Formula & Symmetry & Case & Theory & Volume per atom [Å3/atom] & expt. \\
\hline
WCrN2 & P-3m1, no. 164 & - & PET-OMat-S (machine-learned potential) & 9.4 & - \\
IrSi & P213 & - & SevenNet-0 (machine-learned potential) & 13.7 & IrSi (Pnma): volume 13.99 Å³/atom (diffraction) \\
ZnCoO2 & P3m1, no. 156 & treated as non-magnetic & PBEsol & 10.8 & - \\
Al3B4N7 & Cm, no. 8 & at p = 4 GPa & rVV10 & 10.2 & - \\